Computed values

Calculations on ordered HgTe0.8Se0.2(11-23) surface (No. 160) with r²SCAN+rVV10 yield a surface energy of 0.29 J/m2.

Calculations on K2MgSnTe4 (potassium magnesium tin telluride) (No. 121) with HSE06 yield a formation energy of -0.87 eV per atom.

With Boltzmann equation in r²SCAN, we obtain for AlGeO3 (P-31m) a r2SCAN BTE coherent share of κ_lat at 300 K of 1.00 %, a ratio of maximum to minimum directional lattice thermal conductivity at 300 K from the Boltzmann transport equation with the r2SCAN functional of 1.53, a lattice thermal conductivity along the least conductive direction at 300 K (BTE, r2SCAN) of 33.10 W/m·K, a mean fractional phonon linewidth at T = 300 K from r²SCAN Boltzmann transport calculations of 0.60 % and a directionally averaged lattice contribution to the thermal conductivity at 300 K (DFT, r2SCAN) of 44.81 W/m·K.

With r2SCAN, we obtain for AgHg2GaTe4 (I-42m) a formation energy of -0.27 eV per atom.

Calculations on CuTaO3 (copper tantalum oxide) (No. 12) with Meep, on r²SCAN with the gap of HSE06 yield a wire-grid extinction ratio (ER) at λ = 193 nm of 24.6 dB and a transmittance of the wire-grid polariser at a wavelength of 193 nm of 26 %.

Calculations on Mn2CrSbO6 (No. 146) with r2SCAN yield a V/N of 11.3 Å³/atom. Measurements on Mn2CrSbO6 (P21/c) find a volume of 10.63 Å³/atom (300 K, diffraction).

With r2SCAN, we obtain for ZrAsTe (No. 71) a magnetic moment of 0.00 Bohr magnetons per atom.

With r2SCAN, we obtain for a (10-1) slab of Sc2TiN3 (scandium titanium nitride) (No. 12) an E_vac − E_F of 2.39 eV.

With r2SCAN, we obtain for LaY5Cu4 (P4/mmm) a V/N of 23.7 Å³/atom.

Calculations on chalcopyrite BeSnP2 with r²SCAN+rVV10 yield a r2SCAN-BTE phonon thermal conductivity at 300 K, maximised over all directions of 36.43 W/m·K.

Calculations on ZrTiInN (zirconium titanium indium nitride) (No. 164) with HSE06 yield a ρ_calc of 7.05 g/cm^3 and an energy above the convex hull of competing phases of 26 meV atom⁻¹.

With r2SCAN, we obtain for Ta4Nb4W (I4/mmm) a formation energy of -0.03 eV per atom.

With r2SCAN, we obtain for Zr2Te3 (P-31c) a ρ_calc of 6.50 g/cm^3, an energy above the convex hull of competing phases of 8 meV atom⁻¹, a cohesive energy of 4.71 eV per atom and a D(E_F) of 0.45 per eV per atom.

With r²SCAN+rVV10, we obtain for iron thioaluminate (No. 164) a magnetic moment of 0.00 Bohr magnetons per atom.

With PBE0, we obtain for α-CsCl (Pm-3m) a calculated E_g^dir of 7.15 eV, a calculated E_g^SOC of 7.08 eV, a ρ_calc of 3.86 g/cm^3 and an energy above the convex hull of competing phases of 38 meV atom⁻¹. Measurements on it find a band gap of 8.3 eV, a band gap of 8.3 eV (CsCl type, mostly low-temperature values) and a density of 3.97 g/cm³ (288 to 298 K).

Calculations on PrBi3Se6 (praseodymium bismuth selenide) (No. 11) with HSE06 (remark: 4f levels left out) yield a calculated E_g^dir of 1.35 eV.

Calculations on Pb2YSbO6 (C2/c) (temperature: 300) with HSE06 yield a phonon thermal conductivity along c at 300 K from Boltzmann transport calculations with the HSE06 hybrid functional of 1.54 W/m·K.

With r²SCAN+rVV10, we obtain for Na4PbBi3 intermetallic (No. 51) a V/N of 27.8 Å³/atom.

With r²SCAN, quasi-harmonic to first order, we obtain for Fe3NiP4 (Pm) a r²SCAN orientation-averaged coefficient of linear thermal expansion at 300 K of 9.8 10⁻⁶/K, a r2SCAN average linear TEC in the range 300–1000 K of 10.8 10⁻⁶/K, a mode-averaged Grüneisen parameter at 300 K calculated with the r²SCAN functional of 1.48 and a thermal pressure coefficient αK_T at 300 K calculated with r²SCAN of 4.57 MPa/K.

Calculations on a (11-26) slab of Zr3VFe8 intermetallic (No. 160) with r2SCAN yield a surface energy of 2.37 J/m2.

Calculations on Fe7O4(PO4)4 (No. 2) with r²SCAN+U yield a ρ_calc of 3.93 g/cm^3 and an energy above the convex hull of competing phases of 16 meV atom⁻¹.

Calculations on IrAg7 (Fm-3m) with r2SCAN yield a magnetic moment of 0.00 Bohr magnetons per atom.

Calculations on Ni9SiSb2 (No. 166) with r2SCAN yield a bulk modulus B of 199 GPa.

With Boltzmann equation in r²SCAN+rVV10, we obtain for gallium dichloride (No. 52) a mean fractional phonon linewidth at T = 300 K from r²SCAN Boltzmann transport calculations of 15.29 %.